DFT results

| formula | symmetry | system | functional | remark | result | experiment |
|---|---|---|---|---|---|---|
| Cr2Au5Si | #55 | - | optB86b-vdW | not the ground state; doubtful: it includes the strain energy of another functional's geometry | energy of formation 0.12 eV/atom | - |
| rhombohedral Al4C3 | - | +2.4% shear strain between [1-100] and [11-20] | mBJ | - | hole mass (harmonic mean over directions) 0.770 m_e | - |
| AgAuIn2Te4 | #121 | - | r²SCAN | - | energy of formation -0.33 eV/atom | - |
| ordered Si0.5Sn0.5 | #186 | - | GFN1-xTB (tight binding) | - | bulk modulus 64 GPa | - |
| LiNbIrAl | #111 | +1.6% biaxial strain in the (100) plane | HSE | - | density of states within about 0.4 eV of the Fermi level 0.135 states/eV per atom; energy relative to the unstrained cell 6.315 meV/atom; mean in-plane stress, positive in tension 4.283 GPa | - |
| ε-Co | #213 | - | EAM (force field) | - | volume 11.5 Å³/atom | Co (Fm-3m): volume 11.13 Å³/atom (diffraction) |
| C5H5FIN | #11 | at 3 GPa | HSE06+D3 | - | calculated smallest direct gap 2.887 eV | - |
| Zr4Pt2NiPd | #1 | - | r²SCAN | - | lattice constant a 4.311 Å; lattice constant b 5.387 Å; lattice constant c 6.376 Å; density 10.32 g/cm³; mean distance to the nearest neighbour 2.738 Å | - |
| Cs2MgI4 | #11 | - | GGA-PBEsol | doubtful | hole mass (harmonic mean over directions) 0.807 m_e | - |
| TaRu7 | Fm-3m | - | SevenNet-0 (machine-learned potential) | - | bulk modulus 271 GPa | - |
| 1T-HfTe2 | - | -1.6% uniaxial strain along [11-20] | r2SCAN+D3(BJ) | - | lattice constant a 3.960 Å; lattice constant c 6.780 Å; density 7.899 g/cm³; mean distance to the nearest neighbour 2.869 Å; shortest distance from Te to its first shell of neighbours 2.869 Å; longest distance from Te to its first shell of neighbours 2.880 Å | unstrained HfTe2 (CdI2 type, P-3m1): a = 3.951, c = 6.659 Å |
| TlAgMnSnCl6 | R3 | on the lattice of TlAgMnSnBr6 | HSE | - | net moment 0.50 μB/atom | - |
| SbPSe | P4/nmm | - | rVV10 | - | calculated band gap 0.00 eV | - |
| Y4CoCuS2 | Amm2 | +3% biaxial strain in the (001) plane | WC | - | volume 21.2 Å³/atom | - |
| Zr3Ru2Si4 | #12 | - | PET-OMat-S (machine-learned potential) | - | energy of formation -0.83 eV/atom | - |
| NaCaHfNbO6 | #216 | - | GGA-PBEsol | - | volume 12.8 Å³/atom | - |
| Fe2PtAgNi4 | #123 | - | r²SCAN | - | lowest optical phonon at the zone centre (negative if imaginary) 116.6 cm⁻¹ | - |
| alpha-WO3 | #130 | +0.75% uniaxial strain along [001] | GGA-PBEsol | doubtful | mean electron mass 0.26 m_e | unstrained WO3 (P21/c): electron mass 0.9 m_e (298 K, approximate value) |
| C3H9ClSi | #11 | +2% biaxial strain in the (100) plane | optB88-vdW | - | calculated smallest direct gap 5.859 eV | - |
| C4H9NO4Se | #7 | at 1 GPa | HSE06+D3 | - | calculated smallest direct gap 5.291 eV | - |
| Mg3BN3 | #123 | +1.5% uniaxial strain along [001], other dimensions held | evGW0@r2SCAN | - | calculated band gap 2.09 eV | - |
| RbNiF6 | #166 | on the lattice of RbPdF6 | r²SCAN | - | mean distance to the nearest neighbour 1.918 Å; mean distance from the Ni site to its 6 nearest neighbours 1.767 Å | - |
| Ba3FeRuO8 | R3m | - | r²SCAN | - | lattice constant a 5.730 Å; lattice constant c 21.94 Å; density 5.566 g/cm³; mean distance to the nearest neighbour 1.973 Å | - |
| VCd3 | #221 | on the lattice of NbCd3 | MACE-MPA-0 (machine-learned potential) | - | bulk modulus 68 GPa | - |
| tetragonal Sr3Ru2O7 | - | +1.8% shear strain between [110] and [001] | CHGNet 0.3.0 (machine-learned potential) | - | energy relative to the unstrained cell 0.419 meV/atom; shear stress 0.580 GPa | - |
| Y7Ni2TeSe | Imm2 | - | HSE | - | volume 25.6 Å³/atom | - |
| HfTiMoCo | P4mm | - | PBEsol+DMFT | - | largest lasting moment of a d shell in the paramagnet 0.259 μB; largest instantaneous moment of a d shell 1.750 μB; mass enhancement of the quasiparticles 1.289 | - |
| V3S2Se4 | #156 | - | LDA | - | calculated band gap 0.00 eV | - |
| OsTlBr6 | #166 | on the lattice of OsTlCl6 | GGA-PBEsol | - | mean distance to the nearest neighbour 2.528 Å; mean distance from the Br site to its first shell of neighbours 2.417 Å | - |
| C26H12Se8 | #2 | on the lattice of C26H12S8 | r2SCAN+D3(BJ) | - | mean electron mass 2.25 m_e | - |
| 3R-TaS2 | - | - | r2SCAN+D3(BJ) | - | volume 19.4 Å³/atom | TaS2 (Fmm2): volume 35.06 Å³/atom (diffraction) |
| Ti3Co3GeSi2 | P-6 | +1.5% uniaxial strain along [0001] | r²SCAN | - | volume 13.0 Å³/atom | - |